crystal  symmetry  system  experiment  theory  remark  result
monoclinic LaGa3  C2/m, no. 12  (001)-oriented surface, 20.8 Å thick film  -  r2SCAN  -  E_vac − E_F 3.93 eV
triclinic ordered In0.25Al0.75Sb0.75As0.25  P1, no. 1  -  -  r2SCAN  -  volume 29.0 A^3/atom
monoclinic Zr2Ta3Ge4  P21/c, no. 14  (010)-oriented surface, 13.9 Å thick film  -  BEEF-vdW  -  E_vac − E_F 3.89 eV
perovskite LaScO3  -  -  band gap 6.0 eV (onset of optical conductivity)  vdW-DF-cx  -  theoretical largest eigenvalue gap in the neighborhood of the Fermi level 3.939 eV; theoretical energy gap between occupied and unoccupied states 3.939 eV
tetragonal SrY4Rh5  P4/mmm, no. 123  (110)-oriented surface, 9.6 Å thick film  -  BLYP  doubtful: it includes the strain energy of another functional's geometry  surface energy γ 0.91 J/m^2
tetragonal V3Mo4  I4/mmm, no. 139  (100)-oriented surface, 4.6 Å thick film  -  LDA  -  E_vac − E_F 4.34 eV
rhombohedral ZrS2  R-3m, no. 166  2D form, 2L  -  LDA  -  electron effective mass 0.42 m_0
WO2  Fm-3m  (110) surface, 13.8 Å film  WO2 (P21/c): work function 4.95 eV  optB86b-vdW  -  E_vac − E_F 4.26 eV
tetragonal MgB2S4  I4/m, no. 87  neutral B monovacancy, 56-atom cell, μ_i = μ_i(pure element)  -  HSE06  doubtful: it includes the strain energy of another functional's geometry  E_form 5.65 eV
cubic ordered Ba0.75Sr0.25Po  Pm-3m, no. 221  -  -  r2SCAN  -  volume 45.2 A^3/atom
VS  Pnma  (110) surface, 6.9 Å film  -  PET-OMat-S (machine-learned potential)  -  surface energy γ 1.10 J/m^2
tetragonal PtB  I4/mmm, no. 139  (100)-oriented surface, 9.5 Å thick film  -  LDA  doubtful: it includes the strain energy of another functional's geometry  surface energy γ 2.46 J/m^2
Hf2Zr2Al3  Cmmm  neutral Al-on-Hf antisite, 28-atom cell  -  vdW-DF3-opt1  -  density of electronic states g(E) within roughly 0.4 eV on either side of the Fermi level 0.629 states/eV per atom
orthorhombic Ti6CrMn5  Cmmm, no. 65  -  -  PBEsol  -  magnetization M 0.11 μB per atom
Ni3In  P63/mmc  (10-10) surface, 9.1 Å film  -  PBEsol  -  magnetization M 0.16 μB per atom
hexagonal Mg3La3Ir2Au  P-62m, no. 189  (10-10)-oriented surface, 6.5 Å thick film  -  HISS  -  density of electronic states g(E) within roughly 0.2 eV on either side of the Fermi level 0.559 states/eV per atom
CsCl-type VRu  -  -  volume 13.50 Å³/atom (diffraction)  HSE06  -  volume 13.1 A^3/atom
trigonal KNaPH  P3m1, no. 156  (11-20)-oriented surface, 7.4 Å thick film  -  HISS  -  theoretical E_gap 1.33 eV
hexagonal BaMgAu  P-62m, no. 189  -  -  HSE06  -  density of electronic states g(E) within roughly 0.2 eV on either side of the Fermi level 0.665 states/eV per atom
orthorhombic RuIr2  Immm, no. 71  -  -  PBEsol  -  volume 13.8 A^3/atom
orthorhombic Nb2MoGe6  C222, no. 21  -  -  HSE06  -  density of electronic states g(E) within roughly 0.2 eV on either side of the Fermi level 0.225 states/eV per atom
lacunar spinel Mo4GaSe8  -  -  -  HSE06  -  maximum local spin moment 0.249 Bohr magnetons
hexagonal Sc4InBiN2  P-6m2, no. 187  (11-20)-oriented surface, 8.2 Å thick film  -  HSE06  -  density of electronic states g(E) within roughly 0.2 eV on either side of the Fermi level 0.459 states/eV per atom
cubic Ca2NF  Fd-3m, no. 227  (001)-oriented surface, 4.9 Å thick film  -  r2SCAN  -  IP 2.85 eV